Ta₈Ge (space group I4/mmm, tetragonal), keeping the Ta₈Sn lattice; HISS; calculated band gap: 0.0 eV
RuAl₃ (space group P6₃/mmc, hexagonal), +2% (11-20) biaxial strain; r²SCAN; strain normal to the (11-20) plane: -1.267 %
In₄NPAs₂ (space group P-4m2, tetragonal); TASK; onset of strong absorption (10 per μm): 1.687 eV; reflectance at 589 nm: 27.44 %; refractive index at 589 nm: 3.047; extinction coefficient at 589 nm: 0.647; refractive index at 193 nm: 1.887; extinction coefficient at 193 nm: 2.313
Cs₂Ag₂ZrSe₄ (space group C222, orthorhombic), 50% unlike-species pairs, C222 ordering; PET-MAD-S 1.6+D3(BJ) (machine-learned potential); volume: 30 Å³/atom
Mg₂SnS₄ (space group I-42m, tetragonal), +1.2% (100) biaxial strain; LDA; calculated band gap: 2.1 eV; vs measured: unstrained Mg2SnS4 (orthorhombic, Pnma): band gap 2.05 eV (approximate)
Ti₄O₅ (space group I4/m, tetragonal); PET-OMat-S (machine-learned potential); volume: 10 Å³/atom
BaPbScTiO₆ (space group F-43m, cubic); PBEsol; net moment: 0.1 μB/atom
Ni₂CoAl₃ (space group P4/mmm, tetragonal); r²SCAN; elastic constant C33: 243.0 GPa; elastic constant C44: 143.1 GPa; Poisson's ratio (Hill average): 0.278; longitudinal speed of sound in a polycrystal: 7.179 km/s; transverse speed of sound in a polycrystal: 3.981 km/s; elastic Debye temperature: 583.8 K
FePt2Zn (space group P4/mmm), -1.2% biaxial strain in the (001) plane; SOGGA (remark: doubtful); magnetocrystalline anisotropy (positive for an easy axis): 0.212 meV/atom; magnetocrystalline anisotropy per volume (positive for an easy axis): 2.530 MJ/m³
Ru₂RhNi₂Ga₅ (space group R-3m, rhombohedral), +1% [0001] uniaxial strain; LDA; density of states within about 0.2 eV of the Fermi level: 0.410 states/eV per atom; energy relative to the unstrained cell: 0.831 meV/atom; uniaxial stress, positive in tension: 2.169 GPa
HfSnSe₂Te₂ (space group P3m1, trigonal), at 3 GPa; LDA; density of states within about 0.4 eV of the Fermi level: 0.316 states/eV per atom
Zr₂Si (space group Pnma, orthorhombic), -1.2% (001) biaxial strain; r²SCAN; volume: 20 Å³/atom; vs measured: unstrained Zr2Si (I4/mcm): volume 19.39 Å³/atom (diffraction)
BaZnGa2Ge (space group C2); r²SCAN; volume: 22 Å³/atom
PtPdSi₂ (space group R3m, rhombohedral); PBEsol; density: 10.42 g/cm³; mean distance to the nearest neighbour: 2.532 Å; lattice constant a: 2.925 Å; lattice constant c: 23.09 Å; shortest distance from Pt to another atom: 2.508 Å
ScAuAl (space group P-62c, hexagonal), +0.8% (10-10) biaxial strain; AM05; density of states within about 0.4 eV of the Fermi level: 0.473 states/eV per atom
Hf₃SnS₅Te₃ (space group P3m1, trigonal); HSE06; density of states within about 0.4 eV of the Fermi level: 0.162 states/eV per atom